Simulation summary

TiNbOs (space group No. 63), (010) surface plane; r2SCAN; γ_surf: 2.93 J/m^2
NaBiSe2 (space group No. 166), neutral Se vacancy (V_Se); r2SCAN+rVV10; net moment change per monovacancy (ΔM_vac): 0.00 Bohr magnetons
AgGaTeS (space group No. 9), substitutional Zn on the Ga site (Zn_Ga); the study of a defect (r2SCAN+rVV10, against HSE06's band edges); E_form (mid-gap Fermi level, growth conditions favoring the defect): 0.54 eV
Be8Cd7PbSn16P32 (space group No. 81); r2SCANh; computed bandgap: 0.51 eV
Mg2P2Se6 (space group No. 12); r2SCAN+rVV10; bulk modulus: 28 GPa
Fe2AlO4 spinel (space group No. 227), (100) surface plane; r2SCAN; adsorption energy of intact H2 (r²SCAN): -0.17 eV
wolframite-type scandium tantalate (space group No. 13); HSE06; computed smallest direct gap: 5.86 eV
Ti2W2C3 (space group No. 12); r2SCAN; bulk modulus: 262 GPa
FeCo4Al3 (space group No. 229), (321) surface plane; r2SCAN; γ_surf: 2.66 J/m^2
K3NpO4(O2) (space group No. 14); r2SCAN; bulk modulus: 41 GPa
erbium stannate pyrochlore; r2SCAN; bulk modulus: 193 GPa; vs expt.: bulk modulus = 193.5 GPa (powder, ultrasonic resonance)
Ca2RuO4 (space group P21/c), neutral O vacancy; r2SCAN; net moment change per monovacancy (ΔM_vac): 0.00 Bohr magnetons
Pr5Ge3O13 (space group P63/m); HSE06; crystallographic density D_x: 6.14 g/cm3; energy above the convex hull of competing phases: 112 meV per atom
ZrZnGa2 (space group No. 123), (212) surface plane; r2SCAN; γ_surf: 1.48 J/m^2
MgHgZn2S4 (space group I-42m); DD-r2SCANH with spin-orbit coupling; computed bandgap: 3.17 eV
hexagonal Fe3Sn; r2SCAN; shear modulus μ: 52 GPa; Young's modulus: 136 GPa
Ag2MgSiSe3S (space group No. 8); r2SCAN; average volume per atom: 24.2 Å³ per atom
Ga26AlN27 (space group No. 225); r2SCANh; E_form: -0.24 eV atom⁻¹
CaGa2O(BO3)2 (space group No. 155); HSE06; computed smallest direct gap: 5.79 eV; crystallographic density D_x: 3.14 g/cm3; energy above the convex hull of competing phases: 18 meV per atom
RbCdAuS2 (space group No. 54); r2SCAN; total magnetic moment per atom: 0.00 μB/atom
Zn2TaN3 (space group No. 36); G₀W₀@r2SCAN (with r2SCAN's spin-orbit coupling added); computed lowest direct energy gap at the G0W0 level including spin–orbit interaction: 3.69 eV; computed energy difference between the lowest direct and fundamental quasiparticle gaps (G₀W₀ including spin–orbit coupling): 0.09 eV
GdDyC4 (space group No. 65); PBEsol (remark: 4f moments left out); largest atom-resolved magnetic moment: 6.79 Bohr magnetons; spontaneous magnetization: 0.00 T; absolute spin polarisation at the Fermi level: 0.00 %; energetic preference for ferromagnetism over the lowest-lying alternative ordering: -5 meV per magnetic atom
La3Nb8O24 (space group No. 12); r2SCAN; bulk modulus: 193 GPa
Pt2CuSn4 (space group No. 166), neutral Sn vacancy (V_Sn); r2SCAN+rVV10; net moment change per monovacancy (ΔM_vac): 0.00 Bohr magnetons
Sc4CuS2 (space group No. 194); r2SCAN; E_form: -1.18 eV atom⁻¹
Pb2Cu4CdZnS8 (space group No. 111); r2SCAN; bulk modulus: 67 GPa
ZrRh3B (space group No. 221), (110) surface plane; r2SCAN+rVV10; γ_surf: 2.64 J/m^2
Na2TiO3 (space group No. 15), (13-3) surface plane; r2SCAN; ionization energy: 5.32 eV
Sc3Bi2S (space group P-3m1); r2SCAN; Wulff shape elongation: 1.03; degree of flatness of the equilibrium particle shape: 1; dominant facet family's share of the equilibrium crystal shape (ECS) area: 100 %; average surface energy of the equilibrium crystal shape: 0.452 J/m^2; ΔE_f (5 nm particle): -1.085 eV atom⁻¹; Wadell sphericity of the Wulff polyhedron: 0.81
Fe6Ga (space group No. 166), (10-17) surface plane; r2SCAN; WF: 4.74 eV
Ag2Ga2Se3S (space group No. 5), neutral Ag vacancy (V_Ag), Ag-rich growth conditions; r2SCAN+rVV10; defect formation energy: 0.78 eV
InB15As8P8 (space group C2); r2SCANh; average volume per atom: 13.3 Å³ per atom